BaInSnH (P3m1); RPA@r²SCAN; enthalpy of formation: -0.53 eV atom⁻¹
Zr2Ta2FeCo (P4212), 1 + 1 superlattice; MS0 (remark: doubtful: it includes the strain energy of another functional's geometry); enthalpy of formation: -0.10 eV atom⁻¹
Ag2SiSSe2 (Cmc2_1); HSE; strong-absorption onset (α = 10 μm⁻¹): 3.022 eV; reflectance (589 nm): 20.61 %; optical constant n at 589 nm: 2.663; imaginary part of the refractive index at 589 nm: 0.000; optical constant n at 193 nm: 2.272; imaginary part of the refractive index at 193 nm: 1.479
BaFeCoP2 (I-4m2); r²SCAN; lattice parameter along the a axis: 3.740 Å; lattice constant c: 12.59 Å; mass density: 5.920 g/cc; mean nearest-neighbour (NN) spacing: 2.414 Å; Ba–neighbour distance averaged over the 20 closest atoms: 3.543 Å
Ca2MgBeSb2H2 (P3m1), 2/2 superlattice; r²SCAN; atomic volume: 20.0 Å³ per atom
Na2TiAlTe4 (P-3m1), 1/1 superlattice; vdW-DF2; calculated energy band gap: 0.00 eV
Po3Bi2, 2D form, bilayer, 0° twist, Po atop Po; DFT-LDA; CBM depth below vacuum: 4.65 eV
GdYIn2Al4 (P4/mmm), 2/2 superlattice; PET-OMat-S (machine-learned potential); atomic volume: 21.5 Å³ per atom
Co4LiGaGe2 (P4/mmm), 1/1 superlattice; HSE03; calculated energy band gap: 0.00 eV
γ′-NbCo3; PBEsol+DMFT; calculated energy band gap: 0.00 eV
LaAlTe2 (Pm); M11-L; harmonic mean of the directional hole effective masses: 0.359 mₑ
MgZnC (P4/nmm), 1/1 superlattice; DFT-LDA; strong-absorption onset (α = 10 μm⁻¹): 2.525 eV; reflectance (589 nm): 31.71 %; optical constant n at 589 nm: 3.555; imaginary part of the refractive index at 589 nm: 0.269; optical constant n at 193 nm: 2.232; imaginary part of the refractive index at 193 nm: 2.717
Y3ZrRh4 (P4/mmm); MS0 (remark: doubtful: it includes the strain energy of another functional's geometry); enthalpy of formation: -0.86 eV atom⁻¹
CsMnBr3 (P63/mmc); LDA+U (remark: not the ground state); atomic volume: 29.9 Å³ per atom [measured: volume = 32.76 Å³/atom (diffraction)]
dimanganese boride (Mn2B) (I4/mcm); GGA-PBEsol (remark: doubtful: the average over energy may be far from the value at the Fermi level itself, and can even change the other way); electronic density of states near the Fermi level (within about 0.4 eV): 0.973 states/eV per atom
CrIr3 (Pm-3m); SCAN; calculated energy band gap: 0.00 eV